## Ge3Si3N8 (P-6), C substituting for N (next to 3 Si), 6.25% C
GGA-PBEsol results
lattice constant a: 7.899 Å
c-axis lattice parameter: 2.990 Å
average distance from the dopant site to its 3 nearest neighbors: 1.823 Å
volumetric strain based on volume per atom: 1.520 %

## GeS2Se4Sn2, V_S^{×} center (next to 2 Ge and 1 Sn) in a sheet, 27-atom cell, from the pure elements
LDA results
remark: doubtful: it includes the strain energy of another functional's geometry
formation energy: 0.89 eV

## monoclinic CGe3Si2Sn2 (Cm)
GGA-PBE results
density of electronic states g(E) within roughly 0.4 eV on either side of the Fermi level: 0.214 states/eV per atom
highest zone-center phonon frequency of the computed cell: 509.4 1/cm

## KI (Fm-3m), (001) surface, 18.0 Å film
GGA-PBEsol results
EA: 1.95 eV
measured: KI (Fm-3m): electron affinity = 1.1 eV

## monoclinic AgCuSe3Sn (Cm)
GGA-PBEsol results
lattice constant a: 13.60 Å
unit cell dimension b: 4.145 Å
c-axis lattice parameter: 5.825 Å
mass density: 5.883 g/cm^3
avg. NN distance r_NN: 2.448 Å
conventional unit cell angle β: 115.1 °

## 3R-molybdenum disulfide (R3m), two-dimensional crystal, 4 layers
PET-MAD-S 1.6+D3(BJ) (machine-learned potential) results
cleavage energy E_cl: 0.49 J m-2

## Ge2BiSb3Te8 (Cm)
rev-vdW-DF2 results
volume per atom: 31.5 Å^3/atom

## Cr2SSeTe4V, neutral vanadium-on-chromium antisite defect (6-fold site) in a sheet, 27-atom cell
GGA-PBEsol results
remark: not the ground state; doubtful
density of electronic states g(E) within roughly 0.4 eV on either side of the Fermi level: 0.655 states/eV per atom
spin polarisation in the vicinity of the Fermi level: 0.97 %
total spin magnetic moment of the cell: 4.498 μB
largest local spin magnetic moment μ_spin: 1.581 μB

## molybdomenite (lead selenite), (001) face, 12.8 Å film
GGA-PBEsol results
remark: doubtful: it includes the strain energy of another functional's geometry
γ_surf: 0.21 J m-2

## hexagonal TaC (tantalum carbide) (P6_3mc)
GGA-PBEsol results
density of electronic states g(E) within roughly 0.4 eV on either side of the Fermi level: 0.354 states/eV per atom

## ZrHfN2 (P4/mmm), (110) surface, 9.0 Å film
GGA-PBEsol results
work function φ: 2.21 eV

## monoclinic Pt2S3Se5Sn2 (Pm), two-dimensional crystal, 1 layer
rev-vdW-DF2 results
remark: doubtful
IP: 5.97 eV

## YRe2 (P63/mmc)
GGA-PBE results
volume per atom: 18.7 Å^3/atom

## AsPSiZn, (11-20) thin film, about 8 Å thick (on the ordered crystal's own axes), with Bi for the outermost As
GGA-PBEsol results
EA: 4.00 eV

## CsCl-type cobalt monosilicide (110) (Pm-3m), 9.8 Å film
GGA-PBE results
work function φ: 4.84 eV
measured: CoSi (P213): work function = 4.87 eV (polycrystal)

## monoclinic ordered Bi2S0.5Se2.5 (C2/m), two-dimensional crystal, 1 layer
PBE+D3(BJ) results
EA: 4.99 eV

## CrGeTe3, two-dimensional crystal
GGA-PBEsol results
largest local spin magnetic moment μ_spin: 2.917 μB

## rhombohedral ordered CdS0.8Se0.2 (11-20) (R3m), 4.2 Å film
PET-OMAD-S (machine-learned potential) results
γ_surf: 0.34 J m-2

## monoclinic S5TeW3 (Cm), two-dimensional crystal, 2 layers
PBE+D3(BJ) results
calculated minimum direct band gap: 1.105 eV

## Mo2CrN3 (P-6m2)
GGA-PBEsol results
density of electronic states g(E) within roughly 0.4 eV on either side of the Fermi level: 0.644 states/eV per atom
Hill-averaged shear modulus G_H: 199.2 GPa
Hill-averaged Young's modulus: 507.5 GPa
elastic stiffness c11: 662.3 GPa
elastic stiffness c12: 192.7 GPa
elastic stiffness c13: 208.5 GPa

## monoclinic S4SnZr (P2/m), two-dimensional crystal, 3 layers
PBE+D3(BJ) results
IP: 6.54 eV

## tetragonal As2In5P2Sb (100) (I-4m2), 4.3 Å film
LDA results
γ_surf: 0.55 J m-2

## α-tin monoxide (P4/nmm), V_Sn^{×} center, 32-atom cell, O-rich
rev-vdW-DF2 results
formation energy: -0.62 eV

## MgZnSi2N4 (Pc)
rSCAN results
calculated electronic band gap: 3.99 eV

## tetragonal O4TaTi (110) (I4_1md), 7.1 Å film
GGA-PBEsol results
remark: doubtful
density of electronic states g(E) within roughly 0.2 eV on either side of the Fermi level: 0.253 states/eV per atom

## rhombohedral Ca3Ge5Si (R3)
PET-OMat-S (machine-learned potential) results
ΔE_f: -0.45 eV/atom

## rhombohedral Au3NbS3Se (R3m)
PW91 results
electron band mass: 0.23 m0

## rhombohedral Bi2GeTe4 (R3m), two-dimensional crystal, 1 layer
GGA-PBEsol results
remark: doubtful: it includes the strain energy of another functional's geometry
cleavage energy E_cl: 0.20 J m-2

## cubic Cr3Si (trichromium silicide) (Fm-3m)
vdW-DF-cx results
density of electronic states g(E) within roughly 0.2 eV on either side of the Fermi level: 0.900 states/eV per atom
mean Fermi velocity ⟨v_F⟩: 2.954 10⁵ m/s
spin polarisation in the vicinity of the Fermi level: -2.41 %
largest local spin magnetic moment μ_spin: 0.455 μB

## Ga2Se3, (010) film, about 12 Å thick
PBE0@PBE results
calculated electronic band gap: 2.85 eV

## SnSi4C5 (Cm)
GGA-PBE results
ΔE_f: -0.01 eV/atom

## 2H-tantalum disulfide, two-dimensional crystal, 2 layers
LDA results
work function φ: 6.21 eV
measured: TaS2 (P63/mmc): work function = 5.6 eV